Q: What does r2SCAN+rVV10 give for YH$_2$BO$_4$ (Fdd2)?
A: The density is 4.16 g/cm³, the energy above competing phases is 18 meV/atom and the cohesive energy is 5.86 eV/atom.

Task: estimate the r2SCAN result for KVP2S7 (C2).
Answer: spin polarisation of a current along its best direction 0.0 %, largest altermagnetic splitting 0.00 eV and mean altermagnetic splitting 0.000 eV

Q: What does PET-MAD, by classical dynamics at 300 K give for IrTeI (F$\bar{4}$3m) (temperature: 800)?
A: The linear thermal expansion at 300 K in dynamics under a universal potential is 8.4 10⁻⁶/K.

Q: What does r2SCAN+rVV10 give for Ca$_2$PN$_3$ (Cmce)?
A: The net magnetic moment is 0.00 μB per atom.

Q: What does r2SCAN+rVV10 give for Na2PtO2 (Immm)?
A: The net magnetic moment is 0.00 μB per atom.

Q: What does a learned potential, on a structure that the potential relaxed and DFT didn't give for LaZn$_4$Sb$_{12}$ (Im$\bar{3}$)?
A: The volume by a learned potential, on a structure that it relaxed and DFT didn't is 26.32 Å³ per atom, the formation energy by a learned potential, on a structure that it relaxed and DFT didn't is -0.037 eV per atom and the energy above rivals by a learned potential, on a structure that it relaxed and DFT didn't is 199 meV per atom.

Q: What does r2SCAN+rVV10 give for I$_2$O$_5$ (P2$_1$/c)?
A: The density is 5.30 g/cm³, the energy above competing phases is -59 meV/atom and the cohesive energy is 2.74 eV/atom.
In the lab, it shows a density of 4.98 g/cm³ (298 K).

Q: What does r2SCAN give for LaMgCu (P-62m)?
A: The bulk modulus is 50 GPa.

Q: What does r2SCAN give for La$_2$AsTe (R$\bar{3}$m)?
A: The density is 6.24 g/cm³, the cohesive energy is 5.15 eV/atom and the states at Fermi level is 0.453 per eV per atom.

Q: What does r2SCAN give for Sc$_2$Pd$_3$AgSi$_4$ (P4/nmm)?
A: The density is 6.39 g/cm³, the energy above competing phases is 42 meV/atom, the cohesive energy is 4.89 eV/atom and the states at Fermi level is 0.38 per eV per atom.

Task: estimate the r2SCAN+U result for AgFeF$_3$ (Cmcm).
Answer: formation energy -1.99 eV per atom

Q: What does r2SCAN give for NiO (P6$_3$/mmc)?
A: The largest atomic moment is 1.55 μB, the magnetisation is 0.00 T and the lead of parallel spins over the best other order is -134 meV per magnetic atom.
In experiments on NiO (Fm-3m), the ordered moment is 1.81 μB (single crystal, for Ni, form factor extrapolated to Q = 0, neutron diffraction).

Q: What does vdW-DF-cx give for Mg(OH)$_2$·H$_2$O (C2)?
A: The volume is 8.0 Å³ per atom.

Task: estimate the PBE result for CsBi (I4$_1$/a).
Answer: net magnetic moment 0.00 μB per atom

Q: What does PBE give for As2O3 (P2/c)?
A: The density is 4.49 g/cm³, the energy above competing phases is 181 meV/atom and the cohesive energy is 4.08 eV/atom.
In the lab, As2O3 (arsenolite, Fd-3m) shows a density of 3.87 g/cm³ (298 K, X-ray density). In the lab, As2O3 (phase not stated) shows a cohesive energy of 4.16 eV per atom (heats of formation).

Task: estimate the r2SCAN result for PbSO$_4$ (I$\bar{4}$2m).
Answer: net magnetic moment 0.00 μB per atom

Task: estimate the r2SCAN result for Li5Ni2NbO8 (P2).
Answer: computed band gap 0.98 eV

Q: What does r2SCAN+rVV10 give for Rb$_3$Au$_3$Sb$_2$ (R$\bar{3}$m)?
A: The volume is 32.2 Å³ per atom.
Experimentally, it has a volume of 32.49 Å³/atom (diffraction).

Task: estimate the r2SCAN result for Re$_3$Pt (P6$_3$/mmc).
Answer: formation energy -0.27 eV per atom

Q: What does r2SCAN give for Ag$_2$MgSe$_2$ (P$\bar{4}$2m)?
A: The formation energy is -0.55 eV per atom.

Task: estimate the r2SCAN+U result for CsFe$_2$O$_4$ (P$\bar{1}$).
Answer: energy above competing phases 66 meV/atom

Q: What does a fit to the RPA's screening (on r2SCAN's bands) give for CsAgH$_2$ (I4/mcm)?
A: The inverse range of the screening is 1.15 Å⁻¹.

Task: estimate the LDA result for K$_2$PtBr$_4$ (P4/mmm) (compare: mixture).
Answer: volume in LDA 30.25 Å³ per atom and formation energy in LDA -1.112 eV per atom
In the lab, K2PtBr4 (P4/mmm) shows a formation enthalpy of -923.4 kJ/mol.

Q: What does r2SCAN give for PbCdF4 (I41/amd)?
A: The density is 7.29 g/cm³, the energy above competing phases is 19 meV/atom and the cohesive energy is 3.74 eV/atom.